First-principles data

At the r2SCAN level, Li5InO4 in P2/m shows a theoretical band gap of 4.02 eV. At the HSE06 level, C9H24Al2N2 in P2/c, monoclinic shows a theoretical band gap of 6.28 eV. At the r2SCAN level, Ag2NbZrGe4 in P4mm, tetragonal shows a theoretical band gap of 0.00 eV. According to r2SCAN, MgCaNa2F6 in P21/c, monoclinic has a theoretical band gap of 7.73 eV. According to HSE06, OsBr6Cl2 in P21/c, monoclinic has a theoretical band gap of 1.28 eV. At the HSE06 level, ScBaBSe4 in P21/m, monoclinic shows a theoretical band gap of 1.85 eV. At the HSE06 level, Ba3SiO in C2/m, monoclinic shows a theoretical band gap of 0.00 eV. In experiments on Ba3SiO (orthorhombic inverse perovskite, Pnma), the band gap is 0.62 eV (ceramic, 300 K, diffuse reflectance). According to HSE06, C2H3KN8O2 in P-1 has a theoretical band gap of 3.69 eV.